* Sr$_4$H$_5$F$_3$ (P$\bar{4}$3m): PET-OMAD-S (machine-learned potential) K$_0$ 48 GPa
* ScZrSnC (P$\bar{3}$m1): r²SCAN 300 K lattice-scattering resistivity along c 148.3 μΩ cm
* ScAu$_4$ (C2/m): GGA-PBEsol volume per atom 17.2 Å3/atom
* LaPd (Cmcm): HSE (remark: without LO-TO splitting) highest optical phonon frequency at Γ 122 cm-1
* Pd$_2$Ni (I4/mmm), +3% uniaxial strain along [001], other dimensions held: GGA-PBEsol (remark: without LO-TO splitting) highest optical phonon frequency at Γ 222 cm-1
* Ga$_2$TeS$_4$ (C2/m): HSE06+D3 lowest Γ-point phonon frequency excluding acoustic modes (imaginary reported as negative) -44.26 cm-1
* SrLaAgSe$_3$ (Cmcm): GGA-PBEsol CBM effective mass 1.06 m0
* In7P3AsSb3 (R3m): HSE theoretical band gap 0.00 eV
* Ba$_2$IrNiO$_6$ (Fm$\bar{3}$m), +1% biaxial strain in the (001) plane: HSE lowest Γ-point phonon frequency excluding acoustic modes (imaginary reported as negative) 115.6 cm-1
* BaIrRhO$_6$ (P312), +1% uniaxial strain along [0001]: HISS+SOC volume per atom 14.8 Å3/atom
* A-type Y$_2$O$_3$, +0.8% biaxial strain in the (0001) plane: GGA-PBEsol (remark: without LO-TO splitting) highest optical phonon frequency at Γ 493 cm-1; vs measured: unstrained Y2O3 (Ia-3): highest zone-centre phonon 592 cm⁻¹ (powder, Raman)
* Rb$_2$ThAu$_2$Te$_4$ (C2/m): r²SCAN volume per atom 36.6 Å3/atom
* HfO$_2$ (Pmn2$_1$): MS1 volume per atom 11.1 Å3/atom; vs measured: HfO2 (P21/c): volume 11.53 Å³/atom (diffraction)
* TaRu$_5$ (P4/mmm): GGA-PBEsol (ρλ)_c 11.70 10⁻¹⁶ Ω m²
* CuSn2 (I4/mcm): r²SCAN (remark: without LO-TO splitting) highest optical phonon frequency at Γ 135 cm-1
* Pb$_4$S$_2$SeTe (I$\bar{4}$m2), at 0.5 GPa: HISS volume per atom 28.9 Å3/atom
* GeS2 (I-42d), +2.4% biaxial strain in the (110) plane: HISS (remark: without LO-TO splitting) highest optical phonon frequency at Γ 424 cm-1
* ZnNi$_2$Ga (P4/mmm): GGA-PBEsol lowest Γ-point phonon frequency excluding acoustic modes (imaginary reported as negative) 156.4 cm-1
* Sc2Se3 (P-3m1): r2SCAN+rVV10 E$_f$ -1.91 eV/atom
* AcAgOTe (P4/nmm): vdW-DF-cx volume per atom 22.8 Å3/atom
* Pt5Au (P4/mmm), +2.4% biaxial strain in the (001) plane, other dimensions held: r2SCAN+SOC theoretical band gap 0.00 eV
* Ti$_6$MoWGe$_4$ (C2/m): vdW-DF3-opt2 electronic density of states near the Fermi level (within about 0.4 eV) 0.690 states/eV per atom
* HfTiS$_4$ (Pmn2$_1$): GGA-PBEsol E$_f$ -1.32 eV/atom
* Rb$_2$SnCl$_2$I$_4$ (C2/m): PET-OMat-S (machine-learned potential) (remark: without LO-TO splitting) highest optical phonon frequency at Γ 251 cm-1
* CsMgSbBr$_6$ (P312): HISS lowest Γ-point phonon frequency excluding acoustic modes (imaginary reported as negative) 25.73 cm-1
* orthorhombic KNbO$_3$, -1.6% biaxial strain in the (010) plane: HSE theoretical direct band gap 4.449 eV
* ScSi (Pnma), on the lattice of TiSi: rev-vdW-DF2 electronic density of states near the Fermi level (within about 0.2 eV) 0.542 states/eV per atom
* V2CGe (R-3m): LDA volume per atom 11.5 Å3/atom
* Ti4GaSiN2 (P-6m2): MS2 theoretical band gap 0.00 eV
* AuIrS$_2$ (R$\bar{3}$m), -1% uniaxial strain along [0001]: LDA theoretical direct band gap 1.350 eV
* SrGa$_2$ (P6/mmm): r²SCAN volume per atom 25.7 Å3/atom
* BeO (P4$_2$/mnm), +4.5% biaxial strain in the (110) plane, other dimensions held: GGA-PBEsol static relative permittivity 8.1; vs measured: unstrained BeO (P63mc): static permittivity 6.8 (ceramic, at 1 MHz)